crystal & space group & system & functional & remark & result & experimental value \\
\hline
rhombohedral Nb₆Ru₇(101̄1) slab & R3̄m, no. 166 & slab thickness = 8.7 Å & GGA-PBEsol & - & average DOS within approximately ±0.2 eV of the Fermi level 1.036 states/eV per atom & - \\
rhombohedral Mn₂Fe₄Ni & R3̄m, no. 166 & - & GGA-PBEsol & - & average DOS within approximately ±0.2 eV of the Fermi level 1.516 states/eV per atom; VRH shear modulus G 161.4 GPa; E_VRH 411.0 GPa; single-crystal elastic constant C11 572.9 GPa; single-crystal elastic constant C12 201.5 GPa; single-crystal elastic constant C13 137.9 GPa & - \\
tetragonal GaGe₂Sb(110) slab & I4̄2d, no. 122 & slab thickness = 10.4 Å & v2-sregTM & - & average DOS within approximately ±0.2 eV of the Fermi level 0.147 states/eV per atom & - \\
monoclinic Mo₄ReS₉Te & Cm, no. 8 & atomically thin sheet, layer count 1 & r²SCAN & - & average DOS within approximately ±0.2 eV of the Fermi level 0.289 states/eV per atom; electron spin polarization in an energy window around E_F 7.88 %; maximum local spin moment 0.428 Bohr magnetons & - \\
tetragonal Ba₂NiO₄(001) slab & I4/mmm, no. 139 & slab thickness = 19.3 Å & HSE & doubtful: the average over energy may be far from the value at the Fermi level itself, and can even change the other way & average DOS within approximately ±0.2 eV of the Fermi level 0.330 states/eV per atom & - \\
Sc5HfZn6 & - & (010) film, about 14 Å thick ({110} on the underlying cubic axes), with Lu for the outermost Sc & GGA-PBEsol & - & average DOS within approximately ±0.2 eV of the Fermi level 1.021 states/eV per atom & - \\
RuRhCoAl & P3m1 & (11-20) surface, 8.2 Å film & r2SCAN+rVV10 & - & average DOS within approximately ±0.2 eV of the Fermi level 0.733 states/eV per atom; electron spin polarization in an energy window around E_F -24.76 %; maximum local spin moment 2.248 Bohr magnetons & - \\
hexagonal ScSe(112̄0) slab & P6̄m2, no. 187 & slab thickness = 16.3 Å & HSE & - & average DOS within approximately ±0.2 eV of the Fermi level 0.716 states/eV per atom & - \\
tetragonal PrMn₂Ge₂ & I4/mmm, no. 139 & - & mBEEF & - & average DOS within approximately ±0.2 eV of the Fermi level 1.468 states/eV per atom; electron spin polarization in an energy window around E_F 44.66 %; maximum local spin moment 3.244 Bohr magnetons & ordered moment 2.8 μB (for Mn, 2 K, neutron diffraction) \\
orthorhombic Ti₅TaRu₆(001) slab & Immm, no. 71 & slab thickness = 19.5 Å & HISS & - & average DOS within approximately ±0.2 eV of the Fermi level 0.347 states/eV per atom & - \\
hexagonal Ca₃Pt₂In₃ & P6̄2m, no. 189 & - & HSEsol & - & average DOS within approximately ±0.2 eV of the Fermi level 0.461 states/eV per atom & - \\
monoclinic NbW₄S₈Se₂ & Cm, no. 8 & atomically thin sheet, number of layers: 2 & rVV10 & - & average DOS within approximately ±0.2 eV of the Fermi level 0.275 states/eV per atom & - \\